PBE+D4 gives As₂Se₃ (C2/m) a formation energy per atom of -0.1 eV/atom. As measured, As2Se3 (phase not stated) has a formation enthalpy of -103 kJ/mol, or -0.2135 eV/atom (single crystal, 298.15 K, uncertainty 21 kJ/mol, direct synthesis calorimetry). PET-OMAD-S (machine-learned potential) gives In replacing Pd in PtPdSi (C2/m) (1 in 8) (remark: doubtful) a substitution energy of 2.3 eV. r²SCAN predicts that the (111) surface of L12 FeNi3 (Pm-3m) (8.1 Å film) has a max. atomic spin moment ms of 3.188 Bohr magnetons. GGA-PBEsol predicts that Fe₃Co₅ (Amm2) has a net magnetic moment μ of 1.9 μB per atom. GGA-PBEsol gives LaScNb₂O₈ (I4̄) an orientationally averaged effective hole mass (harmonic average) of 1.694 mₑ. revPBE+D3(BJ) predicts that a neutral Se-on-Sb antisite defect (site 3 of 3) in BiSb₃Se₂Te₄ (Cm) (30-atom cell) (remark: doubtful) has a total spin magnetic moment of the cell of 0.084 Bohr magnetons and a max. atomic spin moment ms of 0.028 Bohr magnetons. MACE-MPA-0 (machine-learned potential) predicts that SrSnPb₂ (P4/mmm) (remark: doubtful: the cell and its end members may not have kept one structure) has a mixing enthalpy with respect to Pm3̄m SrPb₃ and Pm3̄m SrSn₃ of 1.115 meV/atom. r2SCAN+D3(BJ) gives an isolated sheet of VOCl (Pmmn) (2 layers) an IP of 5.7 eV. LDA gives an isolated sheet of ordered MgI₀.₂₅Br₁.₇₅ (remark: doubtful: the cell and its end members may not have kept one structure) an E_mix (reference: MgI₂ and MgBr₂ sheets of the same type) of 4.440 meV/atom. vdW-DF-cx predicts that the (100) MgTaNbO₆ surface (P4̄2₁m) (9.5 Å film) has an IP of 7.8 eV. GLLB-SC gives a neutral Se-on-Hf antisite defect in a sheet of ordered Hf₀.₇₅Ti₀.₂₅Se₂ (36-atom cell) a computed largest Eg near the Fermi energy of 1.005 eV and a computed HOMO-LUMO gap of 1.005 eV. r²SCAN gives Al6PSb2As3 (Pm) an orientationally averaged effective hole mass (harmonic average) of 0.259 mₑ and a mixing enthalpy with respect to Pm Al₆PAs₅ and Pm Al₆PSb₅ of 32.15 meV/atom. GGA-PBEsol predicts that Si replacing Ga in Th₂Ga (I4/mcm) (1 in 8) has a DOS near EF (about ±0.4 eV) of 1.031 states/eV per atom. GGA-PBEsol predicts that the (100) surface of In2Ga3As5 (C2) (4.6 Å film) has an E_vac − EF of 4.9 eV. LDA predicts that the (010) orthorhombic AgInS₂ surface (8.2 Å film) has a conduction band minimum below the vacuum level of 4.9 eV. HSE06@PBE predicts that the (112̄0) PbCdSeTe surface (R3m) (8.7 Å film) has a computed VBM–CBM gap of 2.3 eV. LDA gives ZnCd3Se4 (P-43m) a formation energy per atom of -0.6 eV/atom. GGA-PBE gives the (11-20) surface of TiCrSb2 (P-3m1) (8.1 Å film) a DOS near EF (about ±0.2 eV) of 0.607 states/eV per atom, an electron spin polarization in an energy window around EF of 3.74 % and a max. atomic spin moment ms of 3.846 Bohr magnetons. MACE-MPA-0+D3(BJ) (machine-learned potential) predicts that Al₅InAs₃P₃ (P1) has a modulus of rigidity (Hill average) of 38.03 GPa, a Hill Young's modulus EH of 100.2 GPa, a max. Γ phonon freq. (computed cell) of 427.2 cm-1 and a mixing enthalpy with respect to Cm Al₅InP₆ and Cm Al₅InAs₆ of -3.829 meV/atom. GGA-PBEsol predicts that Al replacing Zr in ordered ZrGe₀.₅Si₀.₅O₄ (P4̄m2) (1 in 4) has a total spin magnetic moment of the cell of 1 Bohr magnetons and a max. atomic spin moment ms of 0.148 Bohr magnetons. PET-OMat-S (machine-learned potential) predicts that ordered CdS₀.₅Te₀.₅ (P3m1) has a V/N of 31 Å³/atom. r²SCAN gives the (001) surface of TiNbN2 (I41/amd) (6.4 Å film) a mean NN distance of 2.083 angstrom, a distance between the top and bottom atomic planes of the slab of 4.590 angstrom and a minimum nearest-neighbour distance of 1.958 angstrom. r2SCAN+rVV10 gives the (111) surface of fluorite-type CoSi2 (Fm-3m) (12.3 Å film) an E_vac − EF of 5.2 eV. Experimentally, CoSi2 (Fm-3m) has a work function of 4.55 eV (polycrystal). rev-vdW-DF2 gives an isolated sheet of β-InSe (P6₃/mmc) (1 layer) a computed lowest direct bandgap of 1.631 eV. In the lab, bulk InSe (P63/mmc) shows a band gap of 1.34 eV (single crystal, 17 K, optical absorption edge). GGA-PBE predicts that SiCO4 (P1) (remark: doubtful) has an orientationally averaged effective hole mass (harmonic average) of 4.043 mₑ. GGA-PBE predicts that the (110) surface of Fe (Fm-3m) (4.8 Å film) (remark: doubtful) has an E_vac − EF of 4.5 eV. In experiments on Fe (phase not stated), the work function is 4.5 eV (single crystal, (110) face, stepped surface). LDA (VWN) predicts that fcc Ru has a DOS near EF (about ±0.4 eV) of 1.060 states/eV per atom. HSE06 gives the (001) Pb₃S₂Se surface (Immm) (12.7 Å film) a computed VBM–CBM gap of 1.5 eV. vdW-DF-C09 predicts that the (11-20) surface of InGaNSb (P3m1) (3.9 Å film) has a conduction band minimum below the vacuum level of 3.4 eV. HSE06@PBE gives the (010) Ta₂O₅ surface (Pmmn) (6.5 Å film) a computed VBM–CBM gap of 3.8 eV. In experiments on bulk Ta2O5 (phase not stated), the band gap is 4.0 eV. RPBE predicts that the (110) FeCu surface (P4/mmm) (8.7 Å film) has a net magnetic moment μ of 1.4 μB per atom. SevenNet-0+D3(BJ) (machine-learned potential) predicts that ordered InSe₀.₅S₀.₅ (R3m) has a V/N of 28 Å³/atom.